Calculated properties

YCu3I6 (P-31c) | HSE06 | theoretical lowest direct bandgap: 3.24 eV
AgS (Pbca) | HSE06 | theoretical lowest direct bandgap: 1.92 eV | theoretical band-gap energy (incl. SOC): 1.73 eV
Cs2 Cu1 P1 (Cmcm) | HSE06 | theoretical lowest direct bandgap: 1.79 eV | theoretical band-gap energy (incl. SOC): 1.57 eV
Ba1 Ca1 O6 Ti2 (R3) | HSE06 | theoretical lowest direct bandgap: 4.31 eV | mass per unit volume: 5.02 g/cm3 | decomposition energy (negative if stable): 40 meV atom⁻¹
Ca1 O4 Ra1 Si1 (Pnma) | HSE06 | theoretical lowest direct bandgap: 5.53 eV
Ga1 Na1 O6 Sb1 Y1 (Pc) | HSE06 | theoretical lowest direct bandgap: 4.42 eV | theoretical band-gap energy (incl. SOC): 4.41 eV
La3AlO6 (Cmc21) | HSE06 | theoretical lowest direct bandgap: 5.87 eV
CdSiP2 (P41212) | HSE06 | theoretical lowest direct bandgap: 1.91 eV | theoretical band-gap energy (incl. SOC): 1.91 eV [experimental value: CdSiP2 (I-42d): smallest direct gap = 2.71 eV (300 K, reflectance spectra); CdSiP2 (chalcopyrite, I-42d): band gap = 2.21 eV]
Au1 Bi1 O2 (P2/c) | r2SCAN | theoretical lowest direct bandgap: 0.56 eV
Ga1 S2 (P-1) | r2SCAN+rVV10 | theoretical lowest direct bandgap: 1.43 eV
Al1 Bi1 O6 Sn1 (P42nm) | HSE06 | theoretical lowest direct bandgap: 2.03 eV
trigonal Bi2Ge2Te5 | HSE06 | theoretical lowest direct bandgap: 1.03 eV
inverse spinel NiGa2O4 (P4122) | r2SCANh | theoretical lowest direct bandgap: 3.34 eV | theoretical band-gap energy (incl. SOC): 3.30 eV | mass per unit volume: 6.23 g/cm3 | decomposition energy (negative if stable): -46 meV atom⁻¹ [experimental value: NiGa2O4 (alloy, Fd-3m): band gap = 3.8 eV (film, spectroscopic ellipsometry)]
F3 Lu1 (P-3c1) | HSE06 | theoretical lowest direct bandgap: 10.11 eV
Mg1 Ni1 P2 S6 (P21) | HSE06 | theoretical lowest direct bandgap: 2.88 eV
Ag2 Cr1 O4 (Fddd) | HSE06 | theoretical lowest direct bandgap: 1.66 eV | theoretical band-gap energy (incl. SOC): 1.65 eV [experimental value: Ag2 Cr1 O4 (Pnma): band gap = 1.8 eV (295 K, optical absorption edge)]
orthorhombic BiCrO3 | r2SCAN+U | theoretical lowest direct bandgap: 2.71 eV
Ba2 Nb2 O9 Rh1 Tl1 (P-3m1) | r2SCAN | theoretical lowest direct bandgap: 1.87 eV
Al3 La5 O18 Ti3 (P-1) | HSE06 | theoretical lowest direct bandgap: 4.17 eV | decomposition energy (negative if stable): 20 meV atom⁻¹
Ac3BSe6 (Cmc21) | HSE06 | theoretical lowest direct bandgap: 2.56 eV | theoretical band-gap energy (incl. SOC): 2.46 eV
Gd1 Nb1 O6 Ti1 (Pna21) | HSE06 | theoretical lowest direct bandgap: 5.14 eV
Cs2 Pd3 Se4 (Fmmm) | r2SCANh | theoretical lowest direct bandgap: 2.03 eV | theoretical band-gap energy (incl. SOC): 1.80 eV | mass per unit volume: 5.64 g/cm3 | decomposition energy (negative if stable): -99 meV atom⁻¹
pyrite-type SnO2 (Pa-3) | HSE06 | theoretical lowest direct bandgap: 2.66 eV [experimental value: SnO2 (P42/mnm): band gap = 3.5 eV (approximate)]
Ca5 In2 Sb6 (Pbam) | HSE06 | theoretical lowest direct bandgap: 0.63 eV | theoretical band-gap energy (incl. SOC): 0.54 eV [experimental value: band gap = 0.64 eV (orthorhombic), optical gap = 0.64 eV (Ca5Ga2As6 type, optical absorption)]